{"compound": "Ca4YScN4", "space_group": "P-3m1", "method": "r2SCAN meta-GGA", "bulk modulus [GPa]": 59}
{"compound": "Cu6Al6Si11P20Se4", "space_group": "P1", "method": "r²SCAN with the gap of HSE06, with independent particles", "highest principal refractive index at 1310 nm": 3.12}
{"compound": "La4LuBiV6O24", "space_group": "C2", "method": "r2SCAN meta-GGA", "density [g/cm³]": 5.80, "energy above competing phases [meV/atom]": 24, "cohesive energy [eV/atom]": 6.35}
{"compound": "Zn2Te3I4", "space_group": "P-3m1", "method": "Meep, on r²SCAN+D4 with the gap of HSE06", "wire-grid extinction ratio at 193 nm [dB]": 33.4, "wire-grid transmittance at 193 nm [%]": 27}
{"compound": "LaAuPb", "space_group": "P63mc", "method": "r2SCAN meta-GGA", "shear modulus [GPa]": 34, "Young's modulus [GPa]": 87}
{"compound": "InSn7As2", "space_group": "P1", "method": "r²SCAN+rVV10", "magnetic moment [μB/atom]": 0.00}
{"compound": "Pd12O6BrCl11", "space_group": "P21", "method": "r2SCAN meta-GGA", "shear modulus [GPa]": 13, "Young's modulus [GPa]": 36}
{"compound": "SrPb2O", "space_group": "I4/mmm", "method": "r²SCAN+rVV10", "shear modulus [GPa]": 24, "Young's modulus [GPa]": 63}
{"compound": "Co3PtSi4", "space_group": "R3", "method": "r2SCAN meta-GGA", "formation energy [eV/atom]": -0.39}
{"compound": "Nb2V2O5", "space_group": "C2/m", "method": "r²SCAN+U", "formation energy [eV/atom]": -2.35}
{"compound": "ZnGa2ON2", "space_group": "P3m1", "system": "(11-20) surface plane", "method": "r2SCAN meta-GGA", "surface energy [J/m2]": 1.75}
{"compound": "ordered In0.5Ga0.5", "space_group": "P4/mmm", "system": "(1 0 1) surface plane", "method": "r²SCAN+rVV10", "work function [eV]": 4.07}
{"compound": "MgS", "space_group": "P42/mnm", "method": "HSE06 hybrid DFT", "calculated least direct gap [eV]": 4.51}
{"compound": "MgRhIn", "space_group": "P42/mmc", "method": "PBEsol, harmonic", "lowest optical phonon at Γ (negative if imaginary) by PBEsol [cm⁻¹]": 81, "highest phonon at Γ without the LO shift by PBEsol [cm⁻¹]": 303, "lowest phonon among the waves that double the cell (negative if imaginary) by PBEsol [cm⁻¹]": -20, "most imaginary phonon (negative, or 0 if there is none) by PBEsol [cm⁻¹]": -20, "top of the phonon spectrum by PBEsol [cm⁻¹]": 311}
{"compound": "CaLuCuZn3As4", "space_group": "P3m1", "system": "temperature: 300", "method": "Boltzmann equation in r²SCAN", "mean lattice thermal conductivity at 300 K by the Boltzmann equation in r2SCAN [W/(m K)]": 2.71, "lattice thermal conductivity in its worst direction at 300 K by the Boltzmann equation in r2SCAN [W/(m K)]": 1.39, "ratio of the best direction's lattice thermal conductivity to the worst's at 300 K by the Boltzmann equation in r2SCAN": 2.42, "mean width of the phonons, as a share of their frequency, at 300 K by the Boltzmann equation in r2SCAN [%]": 3.51, "share of the lattice thermal conductivity that is tunnelling between modes at 300 K by the Boltzmann equation in r2SCAN [%]": 7.41}
{"compound": "Bi2HfO4F2", "space_group": "I4/mmm", "system": "wavelength: 248, thickness: 2000, diameter: 80, bias: 5, gap: HSE06, bands: semilocal", "method": "AMSET (on r²SCAN's bands)", "mobility of electrons in the photodiode [cm²/(V s)]": 38.9, "mobility of holes in the photodiode [cm²/(V s)]": 6.7}
{"compound": "Tl5VO5", "space_group": "P21", "method": "r²SCAN+rVV10", "formation energy [eV/atom]": -1.40}
{"compound": "SrMo5O8", "space_group": "P21/c", "system": "temperature: 900, bands: hse06, doping: 19", "method": "Boltzmann transport with scattering in proportion to the density of states (r²SCAN's bands fitted to HSE06's, with spin-orbit coupling)", "Seebeck coefficient with 10¹⁹ electrons per cm³ at 900 K, with scattering in proportion to the density of states [μV/K]": -347, "Seebeck coefficient with 10¹⁹ holes per cm³ at 900 K, with scattering in proportion to the density of states [μV/K]": -247}
{"compound": "hexagonal TaSi2", "method": "r²SCAN, Reuss's bound at 300 K", "Reuss bulk modulus at 300 K by r2SCAN [GPa]": 188.3, "expt.": "bulk modulus = 192.5 GPa (295 K, resonant ultrasound spectroscopy)"}
{"compound": "Zn3In", "space_group": "Cmcm", "method": "r²SCAN+rVV10", "plasma frequency along a [eV]": 7.07, "plasma frequency along b [eV]": 9.10, "plasma frequency along c [eV]": 8.87, "highest plasma frequency of any direction [eV]": 9.10}
{"compound": "RhGeTe", "space_group": "Pbca", "method": "strained cells' stresses (r²SCAN)", "longitudinal modulus, as AMSET was given it [GPa]": 222}
{"compound": "InGaO3", "space_group": "R-3", "method": "r2SCAN meta-GGA", "density [g/cm³]": 6.94, "energy above competing phases [meV/atom]": 44, "cohesive energy [eV/atom]": 4.68}
{"compound": "Li2Sn2Te3", "space_group": "R-3m", "method": "r²SCANh", "remark": "without LO-TO splitting", "highest zone-center phonon [cm-1]": 287}
{"compound": "CaFeSb4O12", "space_group": "P-1", "method": "r²SCAN+U", "largest atomic moment [μB]": 3.57, "magnetisation [T]": 0.00, "lead of parallel spins over the best other order [meV per magnetic atom]": -1}